First-principles data

| Crystal | Space group | Case | Theory | Remark | Result | measured |
|---|---|---|---|---|---|---|
| MoC | P63/mmc, #194 | - | DFT (PBE) | - | density of states within about 0.2 eV of the Fermi energy 0.321 states/eV per atom | - |
| anatase TiO2 | - | - | DFT (PBE) | - | computed Eg 2.1 eV | band gap 3.23 eV (anatase) |
| NiO | - | 2D sheet | DFT (PBEsol) | - | E_vac − EF 4.9 eV | - |
| NbTi4N5 | C2/m, #12 | [100] axis strained uniaxially by -1% | PET-OMAD-S (machine-learned potential) | - | mean atomic volume 9 Å^3/atom | - |
| Li2MgBi | P4/mmm | - | PBE+D3(BJ) | without LO-TO splitting | ω_max(Γ) 329 cm⁻¹ | - |
| HfSi6C4Ge3 | R3m, #160 | - | DFT (PBE) | - | density ρ 4.902 g/cc; mean nearest-neighbor separation 2.076 Å; lattice parameter a 3.089 Å; c lattice constant 75.39 Å; average distance from the Hf site to its 10 nearest neighbors 2.982 Å | - |
| CuZr | P-6m2, #187 | - | DFT (LDA) | - | formation energy per atom 0.2 eV/atom | - |
| alpha-GeTe | R3m, #160 | (0001) plane strained biaxially by +1.5% | DFT (LDA) | without LO-TO splitting | ω_max(Γ) 110 cm⁻¹ | unstrained GeTe (rhombohedral ferroelectric, R3m): highest zone-centre phonon 127 cm⁻¹ (Raman scattering) |
| Mn5Na2O10 | P-1, #2 | - | PBE+U | - | formation energy per atom -2.0 eV/atom | - |
| SnGeSi | Imm2, #44 | (100) plane strained biaxially by -0.8% | CHGNet 0.3.0 (machine-learned potential) | doubtful: it relaxed to a cell whose proportions differ from the given one's by over 8% | total energy per atom referenced to zero strain 0.485 meV per atom; average of the two in-plane principal stresses (tension taken as positive) -0.274 GPa | - |
| ordered Mg0.375Zn0.625O | P3m1, #156 | ordering with P3m1 symmetry, 25% of pairs unlike | DFT (PBE) | doubtful: it includes the strain energy of another functional's geometry | formation energy per atom -1.9 eV/atom | - |
| wurtzite GaP | - | under uniaxial strain of +2.4% in the [11-20] direction, other dimensions fixed | DFT (PBE) | - | computed minimum direct energy gap 1.030 eV | GaP (wurtzite, P63mc): band gap 2.13 eV (nanostructure, 4 K) |
| MnMgSe2 | P-4m2, #115 | at 1 GPa | DFT (PBE) | - | lattice parameter a 4.147 Å; c lattice constant 5.870 Å; density ρ 3.901 g/cc; mean nearest-neighbor separation 2.525 Å; min. Se–1NN distance 2.510 Å; longest Se–neighbour distance in the first coordination sphere 2.572 Å | - |
| ordered YSc0.5Al0.5N2 | R3m, #160 | - | DFT (PBEsol) | - | mean atomic volume 12 Å^3/atom | - |
| Al3NAs2 | I-4m2 | - | DFT (r2SCAN) | - | G_VRH 56.46 GPa; Hill Young's modulus EH 142.8 GPa; elastic stiffness coefficient c11 195.0 GPa; elastic stiffness coefficient c12 50.68 GPa; elastic stiffness coefficient c13 74.52 GPa | - |
| wurtzite MgTe | P63mc, #186 | - | DFT (PBEsol) | - | B0 37 GPa | - |